DFT results

Compound  Symmetry  System  Method  Remark  Result  experiment
orthorhombic ScTaH2  Pmmm, No. 47  -  SCAN  -  near-Fermi-level density of states (DOS, window half-width ≈ 0.2 eV) 0.308 states/eV per atom; mean Fermi speed 3.974 10⁵ m/s  -
trigonal PbZn3S4  P3m1, No. 156  in the CdZn3S4 lattice  GGA-PBEsol  -  mean NN distance 2.328 Å; mean bond length between the Pb site and its 4 nearest neighbours 2.711 Å  -
monoclinic TaWC2  C2/m, No. 12  (001)-plane biaxial strain: -1.5%  GGA-PBEsol  -  near-Fermi-level density of states (DOS, window half-width ≈ 0.2 eV) 0.353 states/eV per atom; strain energy per atom 11.11 meV per atom; average in-plane stress (tensile positive) -11.16 GPa  -
tetragonal Hf2GeSiO8  I-4, No. 82  (110)-plane biaxial strain: -1.5%  GGA-PBE  -  average volume per atom 10 Å^3/atom  -
Sn2S3Se  P3m1  +2.25% shear strain between [11-20] and [1-100]  r²SCAN+rVV10  -  calculated direct band gap 1.325 eV  -
Hf3S5Se  -  sheet, +1.5% biaxial strain in its plane  PET-OMAD-S+D3(BJ) (machine-learned potential)  -  strain energy per atom 4.409 meV per atom; avg. in-plane σ2D (tension > 0) 1.236 N/m  -
ZrTiS2Se2  -  isolated sheet  r²SCAN  -  ionization potential (IP) 5.7 eV  -
NbSnS2  P63/mmc  at 4.5 GPa  GGA-PBEsol  -  average volume per atom 19 Å^3/atom  NbSnS2 (P63/mmc) at ambient pressure: volume 20.78 Å³/atom (diffraction)
trigonal NbAsBr  P3m1, No. 156  -  LDA  -  calculated bandgap energy 0.0 eV  -
NbWTe4  -  isolated sheet, strained +3% along both in-plane axes  GGA-PBE  -  lowest ω_opt(Γ) (< 0 if imaginary) 65.94 cm^-1  -
monoclinic MnSbSe2I  C2/m, No. 12  AFM stacking of FM (001) layers  LDA  -  average volume per atom 24 Å^3/atom  MnSbSe2I (C2/m): volume 27.15 Å³/atom (153 K, diffraction)
Sr2FeH6  Fm-3m  -  GGA-PBE  -  calculated direct band gap 1.320 eV  -
tetragonal NbSnC2  P-4m2, No. 115  -  WC  -  total density of states (TDOS) at EF 0.525 states/eV per atom; mean Fermi speed 4.214 10⁵ m/s  -
SrMnPb2  I4/mmm  -  PET-OMat-S (machine-learned potential)  not the ground state  C44 11.55 GPa; Voigt-Reuss-Hill Poisson ratio ν_VRH 0.296; longitudinal wave speed cL in a polycrystal 2.439 km s⁻¹; transverse sound velocity vt of the polycrystalline aggregate 1.314 km s⁻¹; ΘD (elastic) 139.2 K  -
trigonal Mo2S2SeTe  P3m1, No. 156  (0001)-plane biaxial strain: -0.5%  LDA  -  average volume per atom 19 Å^3/atom  -
orthorhombic ScPb2TaO6  Amm2, No. 38  -  GGA-PBE  -  electron effective mass 0.36 m_0  -
huntite-type YSc3B4O12  -  -  MACE-MPA-0+D3(BJ) (machine-learned potential)  -  G_Hill 40.45 GPa; Hill Young's modulus EH 111.2 GPa; C11 270.1 GPa; C12 144.4 GPa; C13 88.87 GPa; C33 186.1 GPa  -
monoclinic Hg2ZnTe3  C2, No. 5  +2% (001) biaxial strain, out-of-plane dimension fixed  LDA  doubtful  reciprocal of the direction-averaged inverse hole effective mass 0.536 m_0  -
tetragonal strontium magnesium tungstate  I4/m, No. 87  uniaxial [001] strain of +1.6%  HSE06@PBE  -  calculated direct band gap 4.895 eV  unstrained Sr2MgWO6 (I4/m): optical gap 3.6 eV (onset of absorption, approximate)
ε-gallium telluride  -  -  PBE0  -  calculated direct band gap 1.832 eV  GaTe (P63/mmc): smallest direct gap 1.45 eV (film, optical transmission)
NaZnP  P63mc  -  GGA-PBEsol  -  heat of formation -0.4 eV/atom  -
trigonal TaSi4C3Ge2  P3m1, No. 156  -  vdW-DF-cx  doubtful: it includes the strain energy of another functional's geometry  heat of formation 0.1 eV/atom  -
monoclinic TiMo2NiSi4  Pm, No. 6  uniaxial [100] strain of -3%  r²SCAN+rVV10  -  near-Fermi-level density of states (DOS, window half-width ≈ 0.2 eV) 0.432 states/eV per atom  -
cubic SnSrTi2O6  Fm-3m, No. 225  -  MACE-MPA-0+D3(BJ) (machine-learned potential)  -  K0 193 GPa  -